Simulation summary

With PBE, we obtain for cubic Fe₄DySb₁₂ (Im3̄) a volume per atom of 22.6 A^3/atom.

Experimentally, CuCl (F-43m) has a hole mass of 2 m_e (experimental value from a literature table). Calculations on zinc-blende copper monochloride (F4̄3m) with r2SCAN+D3(BJ) yield a directional harmonic mean hole mass ⟨1/mh*⟩⁻¹ of 0.956 m_0.

In experiments on CsAlO2 (Fd-3m), the volume is 16.60 Å³/atom (diffraction). Calculations on cubic CsAlO₂ (caesium aluminate) (Fd3̄m) with PET-OMat-S (machine-learned potential) yield a volume per atom of 17.3 A^3/atom.

Calculations on TaVS5 (Pmm2) (at 9 GPa) with PBE yield a magnetic moment per atom of 0.03 μB/atom.

Calculations on trigonal ordered Mg₀.₅Zn₀.₅O (P3m1) ((0001) biaxial strain, ε = -1.5%) with WC yield a volume per atom of 11.7 A^3/atom.

Calculations on monoclinic CuCo (Cm) with PET-OMat-S (machine-learned potential) yield a G_Hill of 67.14 GPa, a Hill Young's modulus EH of 177.5 GPa, a VRH Poisson's ratio of 0.322, a longitudinal acoustic velocity (polycrystalline average) of 5.343 km s⁻¹, a polycrystalline transverse sound velocity of 2.738 km s⁻¹ and a ΘD (elastic) of 406.2 K.

Calculations on delta′-NbN (P63/mmc) with PET-MAD-S 1.6 (machine-learned potential) (remark: without LO-TO splitting) yield a highest Γ-point phonon frequency of 662 cm^-1.

With GLLB-SC, we obtain for H4ScNF4 (I4/mcm) (at 6 GPa) (remark: doubtful) a directional harmonic mean hole mass ⟨1/mh*⟩⁻¹ of 1.693 m_0.

With r2SCAN, we obtain for orthorhombic CaSe₃ (Pmm2) (remark: doubtful: it includes the strain energy of another functional's geometry) a formation energy per atom of -0.98 eV atom⁻¹.

With rev-vdW-DF2, we obtain for PbSiBi2 (R3m) a volume per atom of 33.7 A^3/atom.

Calculations on monoclinic GaIn₃TeSe₃ (Cm) (uniaxial strain ε = -1% along [001]) with PBE+D3(BJ) yield an electron effective mass m* of 0.08 m_0.

Calculations on TaWO4 (P-421m) (-1.5% uniaxial strain along [100]) with PET-OMat-S (machine-learned potential) yield an elastic strain energy of 1.080 meV per atom and a uniaxial normal stress (compression negative) of -1.767 GPa.